formula  symmetry  system  functional  remark  result  experiment
AlGaPN  #25  neutral gallium-on-aluminum antisite, vs. pure elements, 32 atoms/cell  r²SCAN  doubtful: it includes the strain energy of another functional's geometry  defect formation enthalpy ΔH_f 1.14 eV  -
In3Al  #221  -  r²SCAN  doubtful: the cell and its end members may not have kept one structure  ΔE_mix vs. Fm-3m Al and Fm-3m In 141.3 meV per atom  -
wurtzite AlP (11-20) surface  -  thickness t = 5.8 Å  HSE06@PBE  -  VBM depth below vacuum 6.25 eV  -
ZnO  -  (110)-oriented film, roughly 10 Å in thickness, outermost Zn sites occupied by Cd  GGA-PBE  -  electron affinity χ 4.91 eV  -
Ni2LaP2  #139  -  GGA-PBE  -  unit-cell parameter a 4.010 angstrom; unit-cell parameter c 9.682 angstrom; crystal density 6.790 g/cm³; mean NN distance 2.470 angstrom; closest atom–atom distance 2.311 angstrom  a = 4.007, c = 9.632 Å (295 K, X-ray diffraction)
SnHfO4 (010) surface  #65  thickness t = 10.2 Å  GGA-PBEsol  -  specific surface energy 1.38 J/m^2  -
orthorhombic tridymite (SiO2)  #20  (110) facet, thickness t = 13.0 Å  GGA-PBEsol  -  electron affinity χ 4.74 eV  SiO2 (phase not stated): electron affinity = 0.9 eV
InGa3Sb4  R3m  (11-20) surface, 8.9 Å film  GGA-PBE  -  VBM depth below vacuum 4.55 eV  -
In3ScO6  #146  calcium substituting for scandium, 1 out of 4  LAK  -  calculated width of the largest electronic gap close to E_F 2.881 eV; calculated highest occupied to lowest unoccupied eigenvalue gap 0.000 eV  -
Ni2CoMn (110) surface  #47  thickness t = 8.3 Å  GGA-PBE  doubtful  net magnetic moment μ 1.63 μB/atom  -
Si2GeC  #115  -  PET-MAD-S 1.6 (machine-learned potential)  -  mean atomic volume 15.0 Å³ per atom  -
PdNi  C2/m  (001) surface, 8.6 Å film  EAM (force field)  -  specific surface energy 1.81 J/m^2  -
CoNiAl2  P4/mmm  -  DFT-LDA  -  density of states within about 0.2 eV of the Fermi energy 0.658 states/eV per atom; ⟨v_F⟩ 3.515 10⁵ m/s; spin polarization P close to the Fermi level 4.29 %; largest atomic spin magnetic moment 0.185 μ_B  -
NiFe3B2  #42  -  GGA-PBE  -  density of states within about 0.2 eV of the Fermi energy 0.669 states/eV per atom; spin polarization P close to the Fermi level -13.37 %; largest atomic spin magnetic moment 1.934 μ_B  -
Y2CH2  #164  boron substituting for carbon, 1 out of 6  vdW-DF-C09  -  density of states within about 0.4 eV of the Fermi energy 0.329 states/eV per atom  -
Sb4S3Te3  #8  two-dimensional crystal, 1-layer  revPBE+D3  -  calculated E_g^dir 1.053 eV  -
AgCuAl  Imm2  neutral Al-on-Cu antisite, 27-atom cell, from the pure elements  AM05  doubtful: it includes the strain energy of another functional's geometry  defect formation enthalpy ΔH_f 0.40 eV  -
RuTiSr2O6  #123  -  GGA-PBE  -  density of states within about 0.4 eV of the Fermi energy 0.333 states/eV per atom; spin polarization P close to the Fermi level 6.87 %; largest atomic spin magnetic moment 0.483 μ_B  -
In3Al3P4As2  Cm  -  GGA-PBEsol  -  mean atomic volume 23.6 Å³ per atom  -
zinc-blende SiGe  F-43m  -  HSE06@PBE  -  calculated E_g^dir 2.495 eV  -
ZrPI  -  neutral Zr-on-I antisite in a sheet, 36-atom cell  GGA-PBEsol  -  thickness t measured between outermost atomic centres 4.056 angstrom; average outward displacement of the defect's nearest neighbors 0.282 angstrom; largest atomic shift in the host crystal 0.942 angstrom  -
MgHgTe2 (11-20) surface  #160  thickness t = 9.2 Å  DFT-LDA  doubtful: it includes the strain energy of another functional's geometry  specific surface energy 0.33 J/m^2  -
Pd4Te5S3  #146  -  GGA-PBE  -  mean atomic volume 22.4 Å³ per atom  -
BiMn  -  (10-10)-oriented film, roughly 11 Å in thickness, outermost Bi sites occupied by P  GGA-PBE  -  mean NN distance 2.715 angstrom; thickness t measured between outermost atomic centres 8.646 angstrom; nearest-neighbour separation between a substitutional atom and the host film 2.564 angstrom  -